Within PBEsol, TiPtGa intermetallic (P6₃/mmc) is found to have a ΔH_f of -0.86 eV/atom. aluminium tetraoxycarbide (P2₁) was studied in r²SCAN, where its computed band gap equals 2.94 eV. Within r²SCAN, the (107) face of Mg₅Ag₉ intermetallic (P4/mmm) is found to have a WF of 4.08 eV. Within r²SCAN, HgSe₃Si (Pnma) is found to have a volume per atom of 28.3 Å3/atom. Ta₃Ir₄Zn intermetallic (P2/m) was studied in LDA, where its density equals 19.11 g/cm^3, its E_hull (compound itself excluded from the hull) equals 87 meV/atom and its DOS(E_F) equals 0.60 per eV per atom. Within r2SCAN+rVV10, Ag₂F₅H₃I₄Rb₄ (P1) is found to have a density of 4.40 g/cm^3 and a cohesive energy (E_coh) of 3.20 eV/atom. As measured, Sn (Fd-3m) has a volume of 34.19 Å³/atom (diffraction). Within r²SCAN, alpha-elemental tin (Fd3̄m) is found to have a volume per atom of 35.4 Å3/atom. ZrTi₃N₄ (zirconium titanium nitride) (Pm3̄m) was studied in r²SCAN, where its incompressibility equals 282 GPa. Within r²SCAN, iridium (Pm3̄n) is found to have a total magnetic moment per atom of 0.00 μB per atom. Within HSE06, Bi₅Cl₄I₄La₃O₈ (Pmm2) is found to have a computed band gap of 2.70 eV. Within PBEsol, Ti₄Ta₅W₄Al₃ intermetallic (Fm3̄m) is found to have a shear modulus of 69 GPa and a Young modulus of 185 GPa. Within r2SCAN+U, Ca₂Cr₂MnO₈V (Pc) is found to have a computed E_g^dir of 1.08 eV. GeMn₅Si₂ (Cmcm) was studied in r²SCAN, where its volume per atom equals 13.1 Å3/atom. The (102) face of triiron aluminide (P4/mmm) was studied in r²SCAN, where its WF equals 4.74 eV. Within r2SCANh, Zn₁₆PdSn₁₅O₄₈ (zinc palladium tin oxide) (R3) is found to have a ΔH_f of -1.70 eV/atom. A Hᵢ center in ZrMnGe (zirconium manganese germanide) (P6̄2m) was studied in r²SCAN, where its E_b of one added H atom equals 0.02 eV, its volume occupied by a single inserted H atom equals 0.0 Å^3, its total magnetic moment of the cell with one extra H atom relative to the pristine cell equals -0.17 Bohr magnetons and its decrease in total magnetic moment on adding one H atom equals 0.17 Bohr magnetons.